First-principles data

Within HSE06@PBE, a neutral O vacancy (next to 1 Si and 2 Sn) in SnSiO4 (Cmmm) (under +1.5% of biaxial strain in the (001) plane ({001} on the underlying tetragonal axes), 24-atom cell) is found to have a calculated largest spacing between adjacent energy levels near the Fermi level of 3.359 eV and a calculated HOMO-LUMO energy gap ΔEHL of 3.359 eV.

A tin substitutional on antimony (Sn_{Sb}) (next to 1 Se and 5 Te) in a sheet of Bi2Sb2SeTe5 (on 1 of 4 sublattice sites) was studied in DFT-PBEsol, where its calculated largest spacing between adjacent energy levels near the Fermi level equals 0.462 eV and its calculated HOMO-LUMO energy gap ΔEHL equals 0.000 eV.

Within HSE06@PBE, neutral interstitial fluorine (F_{i}) in KAuF4 (No. 140) (simulation box of 24 atoms) (remark: doubtful) is found to have a calculated largest spacing between adjacent energy levels near the Fermi level of 2.295 eV.

InGaSSe (R3m) was studied in HSE06@PBE, where its calculated largest spacing between adjacent energy levels near the Fermi level equals 1.212 eV and its calculated HOMO-LUMO energy gap ΔEHL equals 1.212 eV.

Within BLYP, a neutral missing gallium atom (v_{Ga}) (site 1 of 2) in defect chalcopyrite CdGa2Se4 (simulation box of 35 atoms) (remark: doubtful) is found to have a calculated largest spacing between adjacent energy levels near the Fermi level of 0.245 eV. Experimentally, undoped CdGa2Se4 (I-4) has a band gap of 2.47 eV (powder, 295 K, diffuse reflectance).

Within DFT (LDA), a neutral missing aluminum atom (v_{Al}) (site 2 of 2) in LuGaAl2O6 (No. 146) (simulation box of 40 atoms) is found to have a calculated largest spacing between adjacent energy levels near the Fermi level of 3.848 eV and a calculated HOMO-LUMO energy gap ΔEHL of 0.214 eV.

AlYO3 (No. 156) was studied in DFT (r2SCAN), where its calculated largest spacing between adjacent energy levels near the Fermi level equals 3.216 eV and its calculated HOMO-LUMO energy gap ΔEHL equals 3.216 eV.

A neutral Se-on-S antisite (site 4 of 5) in W4MoS5Se5 (Cm) (30-atom cell) was studied in PBE0@PBE (remark: doubtful: the step to a band edge, which was taken from another method's bands, may not hold here), where its calculated largest spacing between adjacent energy levels near the Fermi level equals 1.993 eV and its calculated HOMO-LUMO energy gap ΔEHL equals 1.993 eV.

cubic GaN was studied in DFT-PBEsol, where its calculated largest spacing between adjacent energy levels near the Fermi level equals 1.608 eV and its calculated HOMO-LUMO energy gap ΔEHL equals 1.608 eV. As measured, GaN (F-43m) has a band gap of 3.23 eV (β, 300 K, direct).

Cs substituting for Rb in RbZn4As3 (P4/mmm) (1 in 4) was studied in HSEsol, where its calculated largest spacing between adjacent energy levels near the Fermi level equals 0.607 eV and its calculated HOMO-LUMO energy gap ΔEHL equals 0.607 eV. In the lab, undoped RbZn4As3 (P4/mmm) shows a band gap of 0.58 eV (polycrystal, Arrhenius fit of intrinsic resistivity above 595 K).

K2BiNbO6 (No. 225) was studied in DFT-PBEsol, where its calculated largest spacing between adjacent energy levels near the Fermi level equals 0.619 eV and its calculated HOMO-LUMO energy gap ΔEHL equals 0.619 eV.

An arsenic substitutional on tellurium (As_{Te}) in PbGeSTe (No. 160) (25% As substitution) was studied in DFT-PBEsol (remark: doubtful: it relaxed to a cell whose proportions differ from the given one's by over 8%), where its calculated largest spacing between adjacent energy levels near the Fermi level equals 0.380 eV and its calculated HOMO-LUMO energy gap ΔEHL equals 0.000 eV.

Within HSE06@PBE, a neutral missing chlorine atom (v_{Cl}) in matlockite-type YOCl (simulation box of 24 atoms) is found to have a calculated largest spacing between adjacent energy levels near the Fermi level of 4.268 eV, a calculated HOMO-LUMO energy gap ΔEHL of 0.830 eV and a maximum local spin moment of 0.040 Bohr magnetons.

Within LAK, Ta substituting for W in Li2TiWO6 (R3) (1 in 4) is found to have a calculated largest spacing between adjacent energy levels near the Fermi level of 3.345 eV and a calculated HOMO-LUMO energy gap ΔEHL of 0.000 eV.

Within PBE0, an aluminum substitutional on tin (Al_{Sn}) in SnGeSTe (No. 160) (on 1 of 7 sublattice sites) (remark: doubtful) is found to have a calculated largest spacing between adjacent energy levels near the Fermi level of 1.143 eV.

A tellurium substitutional on arsenic (Te_{As}) in K2Be2AsP (No. 187) (on 1 of 4 sublattice sites) was studied in DFT (LDA), where its calculated largest spacing between adjacent energy levels near the Fermi level equals 1.051 eV and its calculated HOMO-LUMO energy gap ΔEHL equals 0.000 eV.